DFT results

SrMg4O5 [P2_1/m, no. 11] by r2SCAN -> cell volume per atom 11.6 Å³ per atom
KMn4GaSe2 [P4/mmm] by r2SCAN -> cell volume per atom 21.8 Å³ per atom
ZnBe3MoN4 [R3m, no. 160] by r2SCAN -> cell volume per atom 8.4 Å³ per atom
DyZr3N2 [P6_3/mmc, no. 194] by r2SCAN -> cell volume per atom 16.9 Å³ per atom
SO [I4, no. 79] by r²SCAN+rVV10 -> cell volume per atom 19.7 Å³ per atom
MnSc2HfSe6 [P2/c, no. 13] by r²SCAN+rVV10 -> cell volume per atom 23.6 Å³ per atom
ZnZrO3 [R3c, no. 161] by r2SCAN -> cell volume per atom 11.7 Å³ per atom
W3Se6S4 [C2, no. 5] by r²SCAN+rVV10 -> cell volume per atom 23.2 Å³ per atom
Pt3P7 [P2_1/c, no. 14] by r²SCAN+rVV10 -> cell volume per atom 15.6 Å³ per atom
Tl2W2O7 [P2_1/c, no. 14] by r2SCAN -> cell volume per atom 15.4 Å³ per atom
Mn4O5(OH)3 [P1, no. 1] by r²SCAN+U -> cell volume per atom 8.5 Å³ per atom
Sn4Si [C2/c, no. 15] by r2SCAN -> cell volume per atom 32.0 Å³ per atom
SrZnGa2S5 [P212121] by r2SCAN -> cell volume per atom 22.5 Å³ per atom
Li2NiO2 [Cmc2_1, no. 36] by r²SCAN+U -> cell volume per atom 8.5 Å³ per atom; vs expt.: Li2NiO2 (Immm): volume = 9.39 Å³/atom (diffraction)
Ba6Hf3TaMoTcO18 [P6_3mc, no. 186] by r2SCAN -> cell volume per atom 14.2 Å³ per atom
MgPtSn2 [I4/mmm, no. 139] by r2SCAN -> cell volume per atom 23.6 Å³ per atom